Tc3W (112) surface (P42/mmc, #131) / DFT-r2SCAN / γ_surf: 2.97 J m-2
Tb4FeCr3O12 (P-1) / r²SCAN+rVV10 (remark: 4f moments left out) / highest magnetic moment on any atom: 3.85 μ_B / net magnetization: 0.11 T / energy gain of the FM state over the most stable alternative spin configuration: -60 meV per magnetic atom
GeB2O5 (C2, #5) / DFT-HSE06 / heat of formation: -2.13 eV atom⁻¹
YIrSe3 (Pnma) / HSE06+D3 / calculated smallest direct band-gap energy Eg,dir: 1.25 eV / calculated band gap including spin-orbit coupling: 1.22 eV / ρ: 8.69 g cm⁻³ / energy above the lowest-energy combination of other phases: 18 meV per atom
TaO5P (Cc, #9) / DFT-r2SCAN / atomic volume: 12.7 A^3/atom; vs experiment: TaO5P (P21/c): volume = 14.08 Å³/atom (diffraction)
In5Ni3Zn2Li5O15 (C2, #5) / DFT-r2SCAN / ρ: 6.26 g cm⁻³ / energy above the lowest-energy combination of other phases: 32 meV per atom
MoZn3N4 (P-43m, #215), temperature: 300 / Boltzmann equation in PET-MAD, on a structure that the potential relaxed and DFT didn't / average lattice thermal conductivity at 300 K from the Boltzmann transport equation with a machine-learned potential: 45.22 W/mK / κph at 300 K along the most thermally conductive direction, from the BTE using a machine learning potential (MLP): 45.22 W/mK / lowest principal lattice thermal conductivity (LTC) at 300 K from a phonon BTE calculation with a machine learning potential (MLP): 45.22 W/mK / highest-to-lowest directional ratio of lattice thermal conductivity κl at 300 K obtained by solving the BTE with a machine learning potential (MLP): 1.00 / directionally averaged lattice thermal conductivity κL of the isotopically pure crystal at 300 K from the phonon BTE with an ML potential: 51.52 W/mK / mean relative phonon linewidth at 300 K (BTE, machine-learning potential): 0.74 %
Co2Ga3 (P-3m1) / DFT-r2SCAN / elastic shear modulus: 76 GPa / Young's modulus: 193 GPa